FeCd6 (Cmcm) by mBEEF → net spin moment 0.35 μ_B/atom
CrAl12 (Im-3), (001) surface, 7.5 Å film by rVV10 → net spin moment 0.08 μ_B/atom
Pr2S2Te (I4/mmm, #139) by GGA-PBEsol → net spin moment 0.80 μ_B/atom
Ca2Ag2CoO2S2 (I4/mmm, #139) by BEEF-vdW → net spin moment 0.21 μ_B/atom
L12 USn3 by DFT-LDA (remark: not the ground state; doubtful) → net spin moment 0.15 μ_B/atom
Hf4Mn2Fe5Co (C2/m) by HISS → net spin moment 1.26 μ_B/atom
TiMnRhGe, (110)-oriented film, ca. 13 Å thick by GAM (remark: doubtful) → net spin moment 0.23 μ_B/atom
Cu2FeAlO4 (P-3m1), (11-20) surface, 4.2 Å film by HSE → net spin moment 0.62 μ_B/atom
(001) Fe2Ir surface (C2/m, #12), 17.5 Å slab by r²SCAN → net spin moment 2.26 μ_B/atom
HfCrS2Te2 (P2/m, #10), two-dimensional crystal, thickness 1 layer by DFT-LDA → net spin moment 0.41 μ_B/atom
MgCe6Sn (P4/mmm, #123) by GGA-PBEsol → net spin moment 0.51 μ_B/atom
(010) Fe2Pt3 surface (Fdd2, #43), 9.7 Å slab by HSE (remark: doubtful: the cells may differ in a second way, such as a distortion that only some of them made, so their differences needn't come from the stated change) → net spin moment 1.62 μ_B/atom
(100) V2GeO6 surface (C2/m, #12), 20.6 Å slab by GGA-PBEsol → net spin moment 0.22 μ_B/atom
Ce2Pd4PtGa3 (P-4m2) by GGA-PBEsol → net spin moment 0.10 μ_B/atom
Fe3Al5 (P4/mmm), (110) surface, 8.3 Å film by r²SCAN (remark: doubtful) → net spin moment 0.41 μ_B/atom
Zr4VCN4 (I4mm) by r²SCAN+rVV10 → net spin moment 0.21 μ_B/atom
(100) Cs4RhO4 surface (I4/m, #87), 12.9 Å slab by HSE (remark: not the ground state; doubtful: two programs disagree under PBEsol) → net spin moment 0.33 μ_B/atom
CuC4N2H4Cl2 (C2/m), sheet, 3 layers by HISS → net spin moment 0.08 μ_B/atom
(10-11) Co5Ge3 surface (P63/mcm, #193), 7.4 Å slab by r²SCAN → net spin moment 0.83 μ_B/atom
orthorhombic SmVO3 by HSE → net spin moment 1.40 μ_B/atom
L21 Co2FeSi by LAK → net spin moment 1.50 μ_B/atom [experiment: saturation moment per atom 1.492 μB (L2_1 Heusler, 5 K, SQUID magnetometry)]
SrMn2Si2 (Fmmm, #69) by optB86b-vdW (remark: doubtful: the result may owe much to the strain of another method's geometry) → net spin moment 1.16 μ_B/atom
(100) beta-RbCrCl3 surface (C2/m, #12), 12.0 Å slab by GGA-PBEsol (remark: not the ground state) → net spin moment 0.80 μ_B/atom
(010) double perovskite MgLa2IrO6 surface, 8.4 Å slab by HISS → net spin moment 0.10 μ_B/atom
KCrOsO6 (P312), (11-20) surface, 10.2 Å film by HSEsol (remark: not the ground state) → net spin moment 0.22 μ_B/atom
ErTiGe, (001) film, about 8 Å thick by GGA-PBEsol → net spin moment 0.93 μ_B/atom
(110) MnAlSi surface (I4mm, #107), 4.2 Å slab by HSE06+SOC → net spin moment 0.98 μ_B/atom
PuBr3 (Cmcm, #63), two-dimensional crystal, 2-layer by r²SCAN+D3(BJ) → net spin moment 1.25 μ_B/atom
MnPdS2 (R-3m, #166) by N12 → net spin moment 0.66 μ_B/atom
(101) Pt2Ni3 surface (I4/mmm, #139), 7.9 Å slab by r²SCAN → net spin moment 0.65 μ_B/atom
(110) Cr3CAs surface (Cmcm, #63), 5.6 Å slab by GGA-PBEsol (remark: not the ground state) → net spin moment 0.66 μ_B/atom
Fe3Al (I4/mmm) by PBEsol+SOC → net spin moment 1.44 μ_B/atom [experiment: Fe3Al (Fm-3m): saturation moment per atom 1.3 μB]